[DFT (r2SCAN)] B2 Ca1 O6 Te1 (space group P1): calculated band gap = 3.7 eV
[r2SCAN+rVV10] Au2SiTe3 (space group P1), no spin: calculated band gap = 0.1 eV
[r2SCAN+rVV10] O1 Te1 Zn2 (space group Cm): calculated band gap = 1.0 eV
[hybrid DFT (HSE06)] Bi1 Ca1 Cl1 O4 Si1 (space group P2/c): calculated band gap = 3.9 eV
[r2SCAN+rVV10] Cd6 Cs1 Te8 Tl3 (space group P3̄m1): calculated band gap = 1.2 eV
[r2SCAN+rVV10] MgScSbO5 (space group P42/mmc): calculated band gap = 1.9 eV
[DFT (r2SCAN)] Ca3 Ge1 Hf2 (space group Pc): calculated band gap = 0.0 eV
[r2SCAN+rVV10] Ga1 Mo1 Nb1 O7 (space group P3m1): calculated band gap = 3.5 eV
[DFT (r2SCAN)] Ba1 O5 Ru1 Sn1 (space group R3m): calculated band gap = 0.1 eV
[DFT (r2SCAN)] Au3 Ni2 Y1 (space group Imm2): calculated band gap = 0.0 eV
[hybrid DFT (HSE06)] tellurium(VI) oxide (space group Fd3̄m): calculated band gap = 2.2 eV; vs measured: TeO3 (VF3-type rhombohedral (phase I, beta-TeO3), R-3c): band gap 3.25 eV (powder)
[DFT (r2SCAN)] Ga1 N2 Ti1 (space group P3m1): calculated band gap = 0.0 eV
[hybrid DFT (HSE06)] AlO(OH) (space group Pmn21): calculated band gap = 7.9 eV
[hybrid DFT (HSE06)] Al7 Te10 (space group R32): calculated band gap = 2.1 eV
[DFT (r2SCAN)] C1 Hf6 Zr2 (space group P3̄m1), no spin: calculated band gap = 0.0 eV
[DD-r2SCANH] hollandite titanium(IV) oxide: calculated band gap = 4.8 eV; vs measured: TiO2 (phase not stated): band gap 3.0 eV (298 K)
[DFT (r2SCAN)] Au2 Hf1 Pt1 Sr1 (space group P2₁/m): calculated band gap = 0.0 eV
[r2SCAN+U] Co1 Mo1 Ni2 O6 (space group Cmmm): calculated band gap = 1.7 eV
[an optimally tuned hybrid with spin-orbit coupling] Ag2 K8 Mo1 S8 (space group C2): calculated band gap = 2.5 eV
[HSE06+D3] Cu2NiWS5 (space group Ibam): calculated band gap = 1.7 eV
[DFT (r2SCAN)] As2 Ba5 C1 (space group P1): calculated band gap = 0.1 eV
[hybrid DFT (HSE06)] Al2VO4 (space group P4122): calculated band gap = 3.2 eV
[DFT (r2SCAN)] hexagonal tungsten monocarbide (space group P6̄m2): calculated band gap = 0.0 eV; vs measured: band gap 0 eV (a metal, no gap)
[DD-RSH-CAM with spin-orbit coupling] Be2 N6 Si3 Zn1 (space group C2): calculated band gap = 5.5 eV
[DFT (r2SCAN)] B4 Be1 Ca1 O8 (space group P2₁): calculated band gap = 6.9 eV
[r2SCAN+rVV10] Bi1 In2 Se5 (space group C2/m), no spin: calculated band gap = 0.6 eV
[hybrid DFT (HSE06)] Br1 F2 In1 (space group Cmcm): calculated band gap = 2.6 eV
[r2SCAN+rVV10] ordered Cd₀.₇₅Zn₀.₂₅Se (space group P4̄3m): calculated band gap = 1.2 eV
[hybrid DFT (HSE06)] Mg14AlCr3O6(CO3)14 (space group R3): calculated band gap = 3.8 eV
[hybrid DFT (HSE06)] Al2 Mn1 O5 (space group Cc): calculated band gap = 3.0 eV
[r2SCAN+rVV10] PtInS4 (space group P-3): calculated band gap = 0.1 eV
[DD-r2SCANH] holmium oxide bromide (space group P4/nmm) (remark: 4f levels left out): calculated band gap = 6.7 eV